TaNbCN (space group Pmm2), (010) in-plane biaxial strain of +1.2%; PBEsol; lowest zone-centre optic mode frequency (negative when imaginary): 162.9 cm^-1
K<sub>2</sub>Ag<sub>2</sub>SeTe (space group P4mm); PBEsol; lowest zone-centre optic mode frequency (negative when imaginary): 22.40 cm^-1
Pb<sub>3</sub>HfTi<sub>2</sub>O<sub>9</sub> (space group P4mm); HSE06; theoretical smallest direct gap: 3.870 eV
Mn<sub>2</sub>OS (space group P-6m2), at 10 GPa; rSCAN; magnetization M: 1.45 μB/atom
Ba<sub>2</sub>YTaO<sub>6</sub> (space group Fm-3m); HSE06@PBE; theoretical smallest direct gap: 5.227 eV; vs lab value: band gap 4.6 eV (powder, diffuse reflectance)
Co2Cu (space group P-3m1); PBE; magnetization M: 1.05 μB/atom
MgGeBr<sub>6</sub>, freestanding sheet; r²SCAN; average nearest-neighbor distance: 2.520 Å; separation of the outermost nuclei along the surface normal: 2.927 Å; length of lattice vector a: 6.564 Å; mean distance between the magnesium site and the 6 closest atoms: 2.657 Å
cinnabar HgTe; LDA; theoretical energy band gap: 0.27 eV; vs lab value: HgTe (F-43m): band gap 0.0 eV (300 K)
BiVBr<sub>6</sub>, freestanding sheet, uniaxially strained by +1% along a shortest lattice vector; PBEsol; largest atomic spin magnetic moment: 1.874 μB
Sb5GaN4As2 (space group P31m), on the lattice of In5GaN4As2; PBEsol; average nearest-neighbor distance: 2.189 Å; mean first-shell distance ⟨R⟩ for the Sb site: 2.316 Å
K<sub>4</sub>ZnBiAs (space group R3m), (10-10)-plane biaxial strain: +1%, cell clamped out of plane; PBE (remark: without LO-TO splitting); ω<sub>max</sub>(Γ): 282 cm^-1
Cd<sub>3</sub>ZnSe<sub>2</sub>Te<sub>2</sub> (space group P3m1); PBE; atomic volume: 31.0 Å^3/atom
24R-SiC, (0001) in-plane biaxial strain of +3.6%; GFN1-xTB (tight binding); theoretical smallest direct gap: 2.798 eV; vs lab value: unstrained SiC (3C, F-43m): smallest direct gap 6.0 eV (298 K)
MnSnCl<sub>6</sub> (space group R3); rev-vdW-DF2 (remark: doubtful); directionally averaged hole effective mass (harmonic mean): 6.551 m₀
SnGe3 (space group P-3m1), +1.5% biaxial strain in the (0001) plane; HSE06 (remark: doubtful: the step to a band edge, which was taken from another method's bands, may not hold here); theoretical energy band gap: 0.00 eV
Hf<sub>3</sub>Co<sub>3</sub>GeSi<sub>2</sub> (space group P-62m); PBE; density ρ: 10.47 g/cm3; average nearest-neighbor distance: 2.520 Å; length of lattice vector a: 6.306 Å; c-axis lattice parameter: 3.872 Å; mean distance between the hafnium site and the 7 closest atoms: 2.729 Å
AuSi4 (space group Ccce); PBE (remark: doubtful: it includes the strain energy of another functional's geometry); formation energy: 0.29 eV atom⁻¹
Ga<sub>4</sub>Al<sub>3</sub>P<sub>7</sub> (space group R3m), R3m configuration, 14% heteroatomic pairs; GFN1-xTB (tight binding); atomic volume: 22.0 Å^3/atom
sphalerite (ZnS), (001) in-plane biaxial strain of -1.5%; BLYP; lowest zone-centre optic mode frequency (negative when imaginary): 245.7 cm^-1
CoNi<sub>2</sub>Si<sub>6</sub> (space group Immm), (001)-plane biaxial strain: +3%, cell clamped out of plane; PBEsol; theoretical energy band gap: 0.00 eV
full-Heusler TiFe<sub>2</sub>Sn, (001) in-plane biaxial strain of +0.5%; PBE; E<sub>strained</sub> − E<sub>unstrained</sub>: 0.710 meV atom⁻¹; average in-plane normal stress (+ tensile, − compressive): 1.797 GPa
ordered MoS<sub>0.25</sub>Se<sub>1.75</sub> (space group Pm); PBE0@PBE; theoretical smallest direct gap: 2.419 eV
ordered Sc<sub>0.5</sub>In<sub>0.5</sub>N (space group R-3m), +0.75% [0001] uniaxial strain; PBE; atomic volume: 12.3 Å^3/atom
LaBiRu<sub>2</sub>O<sub>6</sub> (space group R32), at 7.5 GPa; SCAN; magnetization M: 0.20 μB/atom